Calculated properties

AuIn<sub>2</sub>Sb<sub>3</sub> [P-3m1] | PET-MAD-S 1.6 (machine-learned potential) | G<sub>Hill</sub>: 8.84 GPa | Young's modulus E in the Hill approximation: 24.95 GPa | C<sub>11</sub>: 60.61 GPa | C<sub>12</sub>: 46.44 GPa | C<sub>13</sub>: 37.46 GPa | C<sub>33</sub>: 61.04 GPa
In2GaAlSe6 [P-6m2] | PBEsol (remark: doubtful) | G<sub>Hill</sub>: 19.37 GPa | Young's modulus E in the Hill approximation: 52.83 GPa | C<sub>11</sub>: 86.22 GPa | C<sub>12</sub>: 69.23 GPa | C<sub>13</sub>: 37.36 GPa | C<sub>33</sub>: 122.2 GPa
KBeSb [P63/mmc] | PET-MAD-S 1.6 (machine-learned potential) | G<sub>Hill</sub>: 25.09 GPa | Young's modulus E in the Hill approximation: 59.95 GPa | Voigt-Reuss-Hill Poisson ratio ν<sub>VRH</sub>: 0.195 | polycrystalline longitudinal sound velocity: 4.422 km/s | speed of sound (shear waves, polycrystal): 2.723 km/s | θ<sub>D</sub> from elastic constants: 295.3 K
CdKSb [P4/nmm] | PBEsol | G<sub>Hill</sub>: 13.15 GPa | Young's modulus E in the Hill approximation: 33.52 GPa | C<sub>11</sub>: 53.37 GPa | C<sub>12</sub>: 12.50 GPa | C<sub>13</sub>: 14.50 GPa | C<sub>33</sub>: 36.43 GPa
TiZnCSe [R3m], constrained to the ZnTiCS lattice | PBE | G<sub>Hill</sub>: 24.86 GPa | Young's modulus E in the Hill approximation: 67.68 GPa | C<sub>11</sub>: 128.9 GPa | C<sub>12</sub>: 54.50 GPa | C<sub>13</sub>: 50.71 GPa
RhCoLi<sub>2</sub>O<sub>4</sub> [C2/m] | PET-OMat-S (machine-learned potential) | G<sub>Hill</sub>: 63.24 GPa | Young's modulus E in the Hill approximation: 162.5 GPa
Co<sub>5</sub>Pd [P-6m2] | EAM (force field) | G<sub>Hill</sub>: 57.98 GPa | Young's modulus E in the Hill approximation: 157.2 GPa | C<sub>11</sub>: 257.2 GPa | C<sub>12</sub>: 158.6 GPa | C<sub>13</sub>: 124.5 GPa | C<sub>33</sub>: 304.0 GPa
wurtzite InN [P63mc] | GFN1-xTB (tight binding) | G<sub>Hill</sub>: 28.58 GPa | Young's modulus E in the Hill approximation: 76.28 GPa | C<sub>11</sub>: 118.8 GPa | C<sub>12</sub>: 56.97 GPa | C<sub>13</sub>: 52.33 GPa | C<sub>33</sub>: 130.9 GPa; vs lab value: C12 = 104 GPa (298 K); InN (P63mc): C11 = 225 GPa (film, grazing-incidence inelastic x-ray scattering), C13 = 108 GPa (film, grazing-incidence inelastic x-ray scattering), C33 = 265 GPa (film, grazing-incidence inelastic x-ray scattering)